In the lab, RuAl (Pm-3m) shows a volume of 13.39 Å³/atom (diffraction). r2SCAN gives B2 RuAl [Pm-3m] a mean atomic volume of 13.3 Å³ per atom.

r2SCAN+rVV10 gives NiCu2 [C2/m, #12] a mean atomic volume of 10.9 Å³ per atom.

r2SCAN gives Cs2HfBr5I [I4mm, #107] (uniaxial strain ∥ [110]: -2%) a mean atomic volume of 38.3 Å³ per atom.

HISS predicts that RhAuCu4 [F-43m, #216] has a mean atomic volume of 13.0 Å³ per atom.

PBEsol gives Ge4SSeTe2 [R3m] a mean atomic volume of 23.3 Å³ per atom.

PBEsol gives ordered YP0.25Sb0.75 [Cmmm, #65] a mean atomic volume of 26.9 Å³ per atom.

PBEsol predicts that ScHfAuZn [P4mm, #99] has a mean atomic volume of 18.2 Å³ per atom.

PBEsol gives ordered ZnS0.8Se0.2 [I-4, #82] a mean atomic volume of 19.8 Å³ per atom.

HSE06 predicts that Ta2GaB [R3m, #160] has a mean atomic volume of 14.9 Å³ per atom.

HSE06 gives BaAgIn2Ge [Imm2] a mean atomic volume of 26.4 Å³ per atom.

MS2 predicts that ScZrRuPt [F-43m, #216] ((001) plane strained biaxially by -1%) has a mean atomic volume of 17.4 Å³ per atom.

Experiment gives Ba2ZrO4 (I4/mmm) at ambient pressure a volume of 17.16 Å³/atom (diffraction). PBEsol gives Ruddlesden-Popper Ba2ZrO4 (external pressure of 3 GPa) a mean atomic volume of 16.2 Å³ per atom.